crystal  symmetry  experiment  functional  calculated energy band gap [eV]
In2TiO5  Pnma  -  DD-r2SCANH with spin-orbit coupling  4.44
tetragonal MgTl₂F₄  I4/mmm, no. 139  -  HSE06 hybrid DFT  4.70
SrZrO3  Pnma  -  r2SCAN meta-GGA  4.28
hexagonal GaV₅C₂  P6₃/mmc, no. 194  -  r2SCAN+rVV10  0.00
rhombohedral SnTi₃Y₄O₁₄  R3̄m, no. 166  -  HSE06 hybrid DFT  4.77
zircon-type ScAsO₄  -  -  G0W0 with spin-orbit coupling  6.86
rhombohedral Sb₂TeBr  R3̄m, no. 166  -  HSEsol  0.18
tetragonal AuLaSb₂  P4/nmm, no. 129  band gap 0 eV (a metal, no gap)  r2SCAN+rVV10  0.00
tetragonal CuBaSeF  P4/nmm, no. 129  band gap 3.0 eV (optical measurement)  HSE06 hybrid DFT  2.61
orthorhombic PdY₃O  Pnma, no. 62  -  HSE06 hybrid DFT  0.00
tetragonal ordered Mg₀.₅Zn₀.₅S  I4̄2d, no. 122  -  HSE06 hybrid DFT  3.89
RhSbSe  P213  -  r2SCAN meta-GGA  0.88
monoclinic SnHfO₄  P2/c, no. 13  -  PBE0  6.01
monoclinic ordered SiTe₀.₅S₀.₅  P2₁/m, no. 11  -  evGW0  0.50
hexagonal PtMg₂Si  P6₃/mmc, no. 194  -  r2SCAN meta-GGA  0.00
Na2ZnPtO4  P2/m  -  HSE06 hybrid DFT  2.61
K3SbSe4  R3c  -  DD-r2SCANH with spin-orbit coupling  3.09
LaGaTe2  R-3m  -  DD-r2SCANH with spin-orbit coupling  1.05
trigonal InBiTe  P3̄m1, no. 164  -  r2SCANh  0.20
Na2PO3  C2/m  -  HSE06 hybrid DFT  5.91
cubic V₂TiO₄  Fd3̄m, no. 227  -  HSE06 hybrid DFT  1.95
triclinic Hf₇SiO₁₆  P1, no. 1  -  an optimally tuned hybrid with spin-orbit coupling  6.97
rhombohedral ordered Hg₀.₅Cd₀.₅Se₀.₅S₀.₅  R3m, no. 160  -  G0W0 with spin-orbit coupling  0.59
GaCsS₂-mC16  -  -  DD-r2SCANH with spin-orbit coupling  5.50
tetragonal CdAg₂GeSe₄  I4̄, no. 82  -  r2SCAN meta-GGA  0.56
monoclinic AuMg₁₁Ba  C2/m, no. 12  -  r2SCAN meta-GGA  0.00
tetragonal Ag₃SbO₄  P4₁22, no. 91  -  HSEsol  1.12
monoclinic Cu₂Pt₅Pd₅  C2/m, no. 12  -  r2SCAN meta-GGA  0.00
monoclinic HfTe₄  P2₁/m, no. 11  -  HSE06 hybrid DFT  0.68
tetragonal Sn₂AuPtBa  P4/nmm, no. 129  -  r2SCAN meta-GGA  0.00
monoclinic Ga₂Mg₃Se₆  C2, no. 5  -  HSE06 hybrid DFT  2.51
tetragonal RhFe₆Si  P4/mmm, no. 123  -  r2SCAN meta-GGA  0.00